{"formula": "Hg2Cd4Se5Te", "sg": "P3m1", "xc": "Stillinger-Weber (force field)", "G_VRH [GPa]": 24.32, "polycrystalline Young's modulus (Hill) [GPa]": 62.78, "elastic tensor component C11 [GPa]": 82.49, "elastic tensor component C12 [GPa]": 33.68, "elastic tensor component C13 [GPa]": 31.88, "elastic tensor component C33 [GPa]": 90.64}
{"formula": "TeMoO6", "case": "sheet, on the lattice of WMoO6", "xc": "DFT-PBE", "workfunction [eV]": 8.0}
{"formula": "Hf2Si3C3Sn2", "sg": "R3m", "xc": "MACE-MPA-0 (machine-learned potential)", "volume [Å^3/atom]": 16}
{"formula": "ZnCdV2O7", "sg": "C2/m", "case": "ordering with C2 symmetry, 67% of pairs unlike", "xc": "DFT-PBEsol", "mh* (harmonic average over directions) [mₑ]": 2.268, "energy relative to the C2 ordering with 100% unlike pairs [meV per atom]": -3.231}
{"formula": "Zn5C2Te", "sg": "P-62m", "case": "-1% equibiaxial strain in (0001)", "xc": "BLYP+D3", "strain energy Es [meV per atom]": 2.143, "mean biaxial stress (tension positive) [GPa]": -1.945}
{"formula": "CoNi3B2", "sg": "Fmm2", "case": "+0.75% biaxial strain in the (001) plane", "xc": "DFT-PBE", "maximum distance from B to its first-shell neighbors [angstrom]": 2.152, "lattice strain Δd/d0 of the (001) planes [%]": -0.560}
{"formula": "ordered W0.5Mo0.5", "sg": "Pmm2", "case": "+2.4% axial strain in the [010] direction", "xc": "PET-OMAD-S (machine-learned potential)", "volume [Å^3/atom]": 16}
{"formula": "NiPd", "sg": "P-3m1", "case": "-0.5% axial strain in the [11-20] direction", "xc": "CHGNet 0.3.0 (machine-learned potential)", "strain energy Es [meV per atom]": 0.122, "σ_uniaxial (tensile > 0) [GPa]": -0.643}
{"formula": "Si2CGe", "sg": "P-4m2", "xc": "GFN1-xTB (tight binding)", "volume [Å^3/atom]": 16}
{"formula": "Cd2WMoO8", "sg": "P2", "case": "-1.2% axial strain in the [001] direction", "xc": "DFT-PBEsol", "remark": "doubtful: the k-points may have missed a band edge, or a crossing of bands", "electron effective mass m* [mₑ]": 1.66}
{"formula": "NbP", "sg": "I41md", "case": "-3% biaxial strain in the (110) plane", "xc": "DFT-PBEsol", "lowest zone-centre optic mode frequency (negative when imaginary) [cm-1]": 192.9}
{"formula": "WMoRu5Ir", "sg": "Amm2", "xc": "WC", "remark": "doubtful: it includes the strain energy of another functional's geometry", "formation energy from the elements [eV/atom]": -0.1}
{"formula": "PdNi3Ge2Si2", "sg": "Pm", "xc": "revPBE", "formation energy from the elements [eV/atom]": -0.3}
{"formula": "Sc2GaN3", "sg": "P-3m1", "case": "(0001)-plane biaxial strain: -2.25%, cell clamped out of plane", "xc": "TASK", "computed bandgap [eV]": 1.6}
{"formula": "SrF2", "sg": "Pmc21", "xc": "PET-MAD-S 1.6+D3(BJ) (machine-learned potential)", "energy difference ΔE with respect to the fluorite structure [meV per atom]": 227.5}
{"formula": "antiperovskite Mn3ZnC", "sg": "Pm-3m", "case": "spins ferromagnetic", "xc": "DFT-PBE", "DOS within ~0.4 eV of EF [states/eV per atom]": 0.761, "electron spin polarization in an energy window around EF [%]": -33.05, "largest on-site spin moment [μ_B]": 2.336, "experiment": "Mn3ZnC (Pm-3m): ordered moment 1.3 μB (powder, for Mn, 295 K, neutron diffraction)"}
{"formula": "orthorhombic NaBF4", "case": "-0.5% equibiaxial strain in (100)", "xc": "DFT-PBEsol", "maximum distance from F to its first-shell neighbors [angstrom]": 1.406, "lattice strain Δd/d0 of the (100) planes [%]": 0.193}
{"formula": "Co5Pd3SiGe3", "sg": "P3m1", "case": "same cell size and shape as Co5Ni3SiGe3", "xc": "DFT-PBEsol", "net spin moment [μB per atom]": 0.1}
{"formula": "Pt4AuCuSn2", "sg": "Amm2", "xc": "PET-OMat-S (machine-learned potential)", "G_VRH [GPa]": 30.64, "polycrystalline Young's modulus (Hill) [GPa]": 86.25, "Poisson's ratio (Hill)": 0.407, "longitudinal sound velocity vl (polycrystalline) [km/s]": 3.527, "transverse acoustic velocity vT in polycrystalline form [km/s]": 1.394, "Debye temperature from elastic wave velocities [K]": 183.5}
{"formula": "breithauptite (NiSb)", "case": "-2% equibiaxial strain in (0001)", "xc": "DFT-r2SCAN", "volume [Å^3/atom]": 17, "experiment": "unstrained NiSb (P63/mmc): volume 17.22 Å³/atom (diffraction)"}
{"formula": "MgY2NiCd", "sg": "Cmmm", "xc": "revPBE", "volume [Å^3/atom]": 24}
{"formula": "ordered AlP0.25As0.75", "sg": "Pm", "xc": "PET-OMAD-S (machine-learned potential)", "Debye temperature from elastic wave velocities [K]": 386.9}
{"formula": "Pb4SSeTe2", "sg": "Pm", "xc": "rev-vdW-DF2", "volume [Å^3/atom]": 32}
{"formula": "Sn3S5Se", "sg": "P3m1", "case": "-1.5% axial strain in the [0001] direction", "xc": "HSE06@PBE", "computed Eg^dir [eV]": 1.950}